{"compound": "tetragonal InSn", "space_group": "P4/mmm", "system": "3 + 3 superlattice", "method": "DFT (LDA)", "D(E) averaged from about 0.4 eV below to about 0.4 eV above E_F [states/eV per atom]": 0.483}
{"compound": "orthorhombic LaSc3As2P2", "space_group": "Cmmm", "system": "1 + 1 superlattice", "method": "DFT-HSE06", "remark": "doubtful: it includes the strain energy of another functional's geometry", "ΔH_f [eV atom⁻¹]": -1.6}
{"compound": "wurtzite InAs", "space_group": "P63mc", "method": "DFT-r2SCAN", "bulk modulus B_0 [GPa]": 58, "experiment": "InAs (F-43m): bulk modulus 57.9 GPa (from measured elastic constants)"}
{"compound": "monoclinic TiHfCN", "space_group": "C2/m", "method": "DFT-r2SCAN", "unit-cell parameter a [Å]": 10.38, "cell parameter along the b axis [Å]": 3.147, "unit-cell parameter c [Å]": 5.450, "crystal density [g/cm³]": 9.560, "mean NN distance [Å]": 2.199, "angle β between the conventional lattice vectors a and c [°]": 100.1}
{"compound": "cubic TaNi4Zn", "space_group": "F-43m", "method": "DFT-r2SCAN", "D(E) averaged from about 0.4 eV below to about 0.4 eV above E_F [states/eV per atom]": 0.755}
{"compound": "LaNbO4", "space_group": "Cmc21", "method": "DFT-HSE06", "calculated VBM–CBM gap [eV]": 4.5, "experiment": "LaNbO4 (monoclinic fergusonite, C2/c): band gap 4.35 eV (powder, UV-vis diffuse reflectance)"}
{"compound": "monoclinic Hf4Mo", "space_group": "C2/m", "method": "DFT-PBEsol", "average volume per atom [Å³/atom]": 20}
{"compound": "tetragonal Mn2Rh2Co2AlGa", "space_group": "P-4m2", "system": "2 + 2 superlattice", "method": "DFT (LDA)", "magnetic moment per atom [Bohr magnetons per atom]": 1.0}
{"compound": "orthorhombic FeCoNiPt", "space_group": "Pmm2", "system": "1 + 1 superlattice", "method": "PET-OMat-S (machine-learned potential)", "elastic Debye temperature θ_D [K]": 393.2}
{"compound": "Mn2SSe2", "system": "sheet", "method": "DFT-r2SCAN", "magnetic moment per atom [Bohr magnetons per atom]": 1.6}
{"compound": "orthorhombic Cu2GeTeSe2", "space_group": "Cmc2_1", "method": "rSCAN", "average volume per atom [Å³/atom]": 23}
{"compound": "trigonal VCrGaC", "space_group": "P-3m1", "method": "DFT-r2SCAN", "ΔH_f [eV atom⁻¹]": -0.3}
{"compound": "tetragonal InAlNSb", "space_group": "P-4m2", "method": "MGGAC", "D(E) averaged from about 0.4 eV below to about 0.4 eV above E_F [states/eV per atom]": 0.229}
{"compound": "beta-CuCNS", "space_group": "R3m", "method": "DFT-HSE06", "calculated VBM–CBM gap [eV]": 3.5, "experiment": "band gap 3.6 eV (beta, hexagonal (rhombohedral), powder, UV-visible absorption)"}
{"compound": "MoWAl10", "space_group": "P312", "system": "1 + 1 superlattice", "method": "rSCAN", "ΔH_f [eV atom⁻¹]": -0.2}
{"compound": "tetragonal ScSe2", "space_group": "P4/nmm", "method": "DFT-r2SCAN", "ΔH_f [eV atom⁻¹]": -1.5}
{"compound": "MgMnMo2O8", "space_group": "P2", "system": "1 + 1 superlattice", "method": "DFT-HSE06", "maximum spin magnetic moment on a single atom [Bohr magnetons]": 4.488}
{"compound": "monoclinic AgCdInS3", "space_group": "Cm", "method": "DFT-r2SCAN", "calculated VBM–CBM gap [eV]": 0.6}
{"compound": "tetragonal TiZrTa2Ge2", "space_group": "I4mm", "method": "DFT-PBEsol", "D(E) averaged from about 0.4 eV below to about 0.4 eV above E_F [states/eV per atom]": 0.553}
{"compound": "triclinic Ca2LaScCu2Se6", "space_group": "P-1", "system": "2 + 2 superlattice", "method": "PET-OMat-S (machine-learned potential)", "Hill shear modulus [GPa]": 20.66, "Young's modulus (Voigt–Reuss–Hill average) [GPa]": 54.26, "Poisson's ratio from the Hill-averaged bulk and shear moduli": 0.313, "polycrystalline P-wave velocity [km s⁻¹]": 3.932, "polycrystalline transverse sound velocity [km s⁻¹]": 2.052, "elastic Debye temperature θ_D [K]": 235.7}
{"compound": "monoclinic In3GaSe2S2", "space_group": "Pm", "method": "PBEsol+D3", "remark": "doubtful: it includes the strain energy of another functional's geometry", "ΔH_f [eV atom⁻¹]": -0.6}
{"compound": "orthorhombic MgAsP", "space_group": "C222", "system": "2 + 2 superlattice", "method": "SG4", "hole conductivity effective mass (directional harmonic mean) [m_e]": 0.262, "Hill shear modulus [GPa]": 16.19, "Young's modulus (Voigt–Reuss–Hill average) [GPa]": 43.37, "Poisson's ratio from the Hill-averaged bulk and shear moduli": 0.340, "polycrystalline P-wave velocity [km s⁻¹]": 4.525, "polycrystalline transverse sound velocity [km s⁻¹]": 2.229}
{"compound": "tetragonal Ni2Pd2GeSi", "space_group": "P4/mmm", "system": "2 + 2 superlattice", "method": "MACE-MPA-0 (machine-learned potential)", "ΔH_f [eV atom⁻¹]": -0.4}
{"compound": "Rh2AlIn", "space_group": "R-3m", "system": "4 + 4 superlattice", "method": "DFT-PBEsol", "D(E) averaged from about 0.4 eV below to about 0.4 eV above E_F [states/eV per atom]": 0.405}